{"compound": "GeBi2Te4", "space_group": "#160", "system": "point defect Pb_Bi (site 1 of 2), -1.5% biaxial strain in the (0001) plane (indexed on the ordered cell), 1 in 8", "method": "r²SCAN+rVV10", "remark": "doubtful: the k-points may have missed a band edge, or a crossing of bands", "calculated largest energy gap near the Fermi level [eV]": 0.338, "measured": "undoped GeBi2Te4 (trigonal, R-3m): band gap 0.19 eV"}
{"compound": "In3GaN4", "space_group": "P3m1", "system": "neutral In vacancy (site 2 of 3), 32-atom cell", "method": "r²SCANh", "calculated largest energy gap near the Fermi level [eV]": 0.875, "calculated electronic gap between occupied and empty levels [eV]": 0.875, "total spin moment per cell [μ_B]": 3, "largest atomic spin magnetic moment [μ_B]": 0.579}
{"compound": "In2Ga3AlN6", "space_group": "P3m1", "system": "neutral N vacancy (site 1 of 6), 48-atom cell", "method": "HSE", "calculated largest energy gap near the Fermi level [eV]": 1.144, "calculated electronic gap between occupied and empty levels [eV]": 0.000, "largest atomic spin magnetic moment [μ_B]": 0.029}
{"compound": "In2Al3As2Sb3", "space_group": "#8", "system": "neutral point defect Al_In (next to 1 As and 3 Sb), 30-atom host supercell", "method": "r²SCAN+D3(BJ)", "calculated largest energy gap near the Fermi level [eV]": 0.954, "calculated electronic gap between occupied and empty levels [eV]": 0.954}
{"compound": "Sc2AlGaN4", "space_group": "#123", "system": "neutral point defect V_N (next to 1 Al, 1 Ga and 4 Sc), 32-atom host supercell", "method": "GGA-PBE", "calculated largest energy gap near the Fermi level [eV]": 0.609, "calculated electronic gap between occupied and empty levels [eV]": 0.000}
{"compound": "ordered ZnS0.5Se0.5", "space_group": "#156", "system": "point defect Al_Zn (site 3 of 6), with 16.7% aluminum", "method": "GGA-PBEsol", "calculated largest energy gap near the Fermi level [eV]": 1.064, "calculated electronic gap between occupied and empty levels [eV]": 0.000}
{"compound": "Ga2AlSbAs2", "space_group": "#44", "method": "r²SCAN", "calculated largest energy gap near the Fermi level [eV]": 0.866, "calculated electronic gap between occupied and empty levels [eV]": 0.866}
{"compound": "ferroelectric LiNbO3", "space_group": "R3c", "system": "neutral O interstitial, 40-atom cell", "method": "GGA-PBE", "calculated largest energy gap near the Fermi level [eV]": 2.888, "calculated electronic gap between occupied and empty levels [eV]": 2.888, "measured": "undoped LiNbO3 (R3c): band gap 4.0 eV (approximate value)"}
{"compound": "wurtzite BN", "system": "point defect P_N, 1 out of 18", "method": "HSE06@PBE", "calculated largest energy gap near the Fermi level [eV]": 5.513, "calculated electronic gap between occupied and empty levels [eV]": 5.513, "measured": "undoped BN (P63/mmc): optical gap 5.96 eV (luminescence excitation)"}
{"compound": "Mg3SSe2", "space_group": "#119", "system": "point defect Sb_Se, with 25% antimony", "method": "GGA-PBE", "calculated largest energy gap near the Fermi level [eV]": 1.268, "calculated electronic gap between occupied and empty levels [eV]": 0.000}
{"compound": "InGaO3", "space_group": "#194", "method": "PW91", "calculated largest energy gap near the Fermi level [eV]": 1.218, "calculated electronic gap between occupied and empty levels [eV]": 1.218, "measured": "InGaO3 (β-Ga2O3 type, C2/m): band gap 3.3 eV (approximate)"}
{"compound": "Cs4PdPtC4", "space_group": "P-3m1", "method": "GGA-PBE", "calculated largest energy gap near the Fermi level [eV]": 1.466, "calculated electronic gap between occupied and empty levels [eV]": 1.466}